{"compound": "orthorhombic Na2SrSnS4", "space_group": "Fmm2, No. 42", "method": "r2SCAN", "volumetric mass density [g/cm³]": 3.29, "ΔE vs. competing phases [meV atom⁻¹]": 43, "cohesive energy of the solid [eV/atom]": 3.73, "lab value": "Na2SrSnS4 (trigonal, R3c): density 3.248 g/cm³ (calculated from X-ray cell)"}
{"compound": "tetragonal Li4AgCl5", "space_group": "I4/mmm, No. 139", "method": "a fit to the RPA's screening (on r²SCAN's bands)", "inverse screening radius [Å⁻¹]": 1.30}
{"compound": "tetragonal RbBaOF", "space_group": "P4/mmm, No. 123", "method": "HSE06", "calculated band gap [eV]": 3.85}
{"compound": "trigonal SrBe2As2", "space_group": "P-3m1, No. 164", "method": "a calculation of masses (PBEsol's bands fitted to HSE06's, without spin-orbit coupling)", "assured electron density-of-states effective mass (HSE06) [m_e]": 1.98}
{"compound": "orthorhombic CaMgAg", "space_group": "Pnma, No. 62", "system": "wavelength: 350, thickness: 10", "method": "PBEsol", "CIE 1976 colour parameter b*": 4, "CIE 1976 a,b chroma": 4, "planar-surface αs [%]": 21, "daylight transmittance at a film thickness of 10 nm [%]": 43, "width of the spectral range with hyperbolic behavior [eV]": 0.00, "polarization-dependent reflectance difference (350 nm) [points]": 11}
{"compound": "Pb2MoO4F2", "space_group": "Aea2", "method": "G0W0 with spin-orbit coupling", "calculated band gap [eV]": 4.09}
{"compound": "tetragonal KPb2Ta3O10", "space_group": "P4/mmm, No. 123", "method": "r2SCAN", "minimum interband spacing to the next-higher band over near-edge electron states [eV]": 0.20, "minimum VB1–VB2 splitting over states near the VBM [eV]": 0.11, "energy separation between the CBM and the opposite-spin conduction band edge [eV]": 0.00, "energy separation between the VBM and the opposite-spin valence band edge [eV]": 0.00}
{"compound": "monoclinic Ba2P2Se6", "space_group": "P2_1/c, No. 14", "method": "r2SCAN", "volumetric mass density [g/cm³]": 4.54, "ΔE vs. competing phases [meV atom⁻¹]": -71, "cohesive energy of the solid [eV/atom]": 3.81}
{"compound": "α-Cs3Sb2Cl9", "space_group": "P-3m1, No. 164", "method": "HSE06", "calculated lowest direct bandgap [eV]": 3.00, "lab value": "Cs3Sb2Cl9 (orthorhombic beta phase, Pnma): optical gap 2.86 eV (UV-vis absorption)"}
{"compound": "trigonal Be4P2Te", "space_group": "P3m1, No. 156", "method": "HSE06", "calculated band gap [eV]": 0.86}
{"compound": "monoclinic Th2SiO6", "space_group": "C2, No. 5", "method": "r²SCAN+rVV10", "total magnetic moment per atom [μ_B/atom]": 0.00}
{"compound": "LiScO2", "space_group": "I41/amd", "method": "r²SCAN, of the electrons alone, at long wavelengths", "real part of the refractive index": 1.985, "birefringence Δn": 0.012}
{"compound": "RbLaO2", "space_group": "R-3m", "method": "r²SCAN, quasi-harmonic to first order", "αV/3 at 300 K (r2SCAN) [ppm/°C]": 13.8, "average linear thermal expansion coefficient from 300 to 1000 K calculated with r2SCAN [ppm/°C]": 14.5, "thermodynamic Gruneisen parameter γth at T = 300 K from the r2SCAN meta-GGA": 1.47}
{"compound": "tetragonal ZnAl2S4", "space_group": "I-42m, No. 121", "method": "PBEsol, fully quasi-harmonic", "full-QHA αV/3 at 300 K (PBEsol) [ppm/°C]": 7.0}
{"compound": "alpha-CuAlCl4", "method": "r2SCAN", "static dielectric constant ε0": 4.5}
{"compound": "KNO2", "space_group": "Imm2", "method": "r²SCAN, of the electrons alone, at long wavelengths", "real part of the refractive index": 1.423, "birefringence Δn": 0.218, "lab value": "KNO2 (R-3m): refractive index 1.4 (at 589 nm, along c)"}
{"compound": "cubic Li3Sn", "space_group": "Fm-3m, No. 225", "system": "wavelength: 800, thickness: 10", "method": "PBEsol", "polarization-dependent reflectance difference (800 nm) [points]": 0}
{"compound": "hexagonal Li5CuN2", "space_group": "P6/mmm, No. 191", "method": "r2SCAN", "total magnetic moment per atom [μ_B/atom]": 0.00}
{"compound": "trigonal MgCd2P2", "space_group": "P-3m1, No. 164", "system": "carriers: electrons", "method": "full matrix elements in PBEsol, on HSE06's bands", "electron mobility μe (full matrix elements) [cm²/(V s)]": 390}
{"compound": "TiIrSn4", "space_group": "P4/nbm", "method": "PBEsol", "remark": "the magnetic order is undecided", "maximum atomic magnetic moment μ_max [Bohr magnetons]": 0.40, "net magnetization [T]": 0.05, "magnitude of the spin polarisation P at the Fermi energy [%]": 22, "energy of the lowest non-ferromagnetic order relative to the ferromagnetic state [meV per magnetic atom]": 3}
{"compound": "rhombohedral K3RhH6F12", "space_group": "R-3, No. 148", "method": "r²SCAN with spin-orbit coupling", "valley splitting Δv of the valence band edge at the r²SCAN level [meV]": 0.000}
{"compound": "Tl2GeI4", "space_group": "Pbca", "method": "r²SCAN+rVV10", "volumetric mass density [g/cm³]": 5.82, "ΔE vs. competing phases [meV atom⁻¹]": 54, "cohesive energy of the solid [eV/atom]": 2.58}
{"compound": "hexagonal AlI5", "space_group": "P6_3/mcm, No. 193", "method": "r²SCAN, for the best-conducting or the mean polarisation", "lowest plasmon excitation energy (polarization-averaged or polarized along the best-conducting direction) [eV]": 2.70}
{"compound": "monoclinic Rb2Ge2O5", "space_group": "C2/c, No. 15", "method": "r²SCAN+rVV10", "total magnetic moment per atom [μ_B/atom]": 0.00}